Calculated properties

Task: estimate the WC result for orthorhombic Fe6Co5Ni (#65).
Answer: density of states within about 0.4 eV of the Fermi level 0.940 states/eV per atom, spin polarisation near the Fermi level -66.31 % and largest spin moment on one atom 2.773 μB

Task: estimate the PBE result for InScTe3 (Cc).
Answer: calculated smallest direct gap 1.189 eV

Q: What does LDA give for tetragonal Mn3Co3Pt2 (#99) (uniaxial strain ∥ [110]: -2.4%) (remark: not the ground state)?
A: The calculated band gap is 0.0 eV.

Q: What does PBEsol give for orthorhombic Mo3SiO4 (#44)?
A: The density of states within about 0.2 eV of the Fermi level is 0.565 states/eV per atom.

Task: estimate the WC result for tetragonal Pt2Si (#139) (biaxially strained by +0.8% in the (110) plane).
Answer: density of states within about 0.2 eV of the Fermi level 0.253 states/eV per atom and mean Fermi velocity 10.53 10⁵ m/s

Task: estimate the PBE result for cubic Hg3PO4Br (#198) (lattice parameters set to Hg3PO4Cl values).
Answer: calculated band gap 2.5 eV

Experimentally, unstrained ZnTe (F-43m) has a band gap of 2.28 eV (298 K).
Q: What does LAK give for ZnTe (biaxially strained by -0.5% in the (001) plane)?
A: The calculated band gap is 1.8 eV.

As measured, unstrained CuAlS2 (I-42d) has a volume of 18.57 Å³/atom (diffraction).
Task: estimate the PBE result for chalcopyrite CuAlS2 (I-42d) (+2% uniaxial strain along [001]).
Answer: volume 19 Å³/atom

Task: estimate the revPBE result for MgLi2P (Pnma) (remark: doubtful: it includes the strain energy of another functional's geometry).
Answer: formation energy -0.5 eV/atom

Q: What does r2SCAN give for orthorhombic InB3N4 (#44) (remark: doubtful)?
A: The hole mass (harmonic mean over directions) is 0.547 m_e.

Experiment gives TiO2 (rutile, P42/mnm) at ambient pressure a static permittivity of 173 (single crystal, along the principal crystal axis).
Task: estimate the PBE result for rutile TiO2 (P42/mnm) (at 12 GPa) (remark: doubtful).
Answer: static dielectric constant 177

Task: estimate the r2SCAN result for trigonal PbCd2Se3 (#164).
Answer: volume 25 Å³/atom

Task: estimate the PBEsol result for orthorhombic ordered Ta0.75Nb0.25C (#25) (uniaxial strain ∥ [001]: +1.5%).
Answer: density of states within about 0.2 eV of the Fermi level 0.862 states/eV per atom

Q: What does SCAN give for tetragonal MoSi2?
A: The density of states within about 0.2 eV of the Fermi level is 0.069 states/eV per atom.

Task: estimate the vdW-DF2 result for trigonal Ge2Au2Te5 (#164) (P-3m1 ordering, 14% unlike pairs) (remark: doubtful: it includes the strain energy of another functional's geometry).
Answer: formation energy 0.0 eV/atom

Task: estimate the GFN1-xTB (tight binding) result for trigonal W3MoS7Se (#156) (uniaxial strain ∥ [1-100]: -0.5%) (remark: doubtful).
Answer: mean electron effective mass 1.24 m_e

Task: estimate the PET-OMAD-S (machine-learned potential) result for trigonal AlB2N2P (#156).
Answer: lowest optical phonon at the zone centre (negative if imaginary) 204.1 cm⁻¹

Q: What does PBEsol give for GeSi2 (P-3m1) (-2.4% uniaxial strain along [1-100])?
A: The volume is 21 Å³/atom.

Task: estimate the PET-OMAD-S (machine-learned potential) result for trigonal Sn2Hg3Zn3S8 (#156) (remark: without LO-TO splitting).
Answer: highest zone-center phonon frequency 323 cm-1

Task: estimate the PET-OMat-S (machine-learned potential) result for trigonal LiAlS2 (#156) (biaxially strained by +3% in the (0001) plane).
Answer: lowest optical phonon at the zone centre (negative if imaginary) 98.76 cm⁻¹

Q: What does GFN1-xTB (tight binding) give for orthorhombic Nb2WMoSe8 (#44)?
A: The calculated band gap is 0.0 eV.

Task: estimate the r2SCAN+rVV10 result for AlB5Sb6 (Amm2) (remark: doubtful: it includes the strain energy of another functional's geometry).
Answer: formation energy 0.8 eV/atom

Q: What does r2SCAN give for hexagonal WN2 (#187) (uniaxial strain ∥ [1-100]: +2%)?
A: The lowest optical phonon at the zone centre (negative if imaginary) is 552.3 cm⁻¹, the mean electronic relative permittivity is 13.36 and the long-wavelength refractive index (mean over directions) is 3.655.

Task: estimate the SCAN result for orthorhombic HfTiCSi (#31) (biaxially strained by +2.4% in the (001) plane).
Answer: volume 15 Å³/atom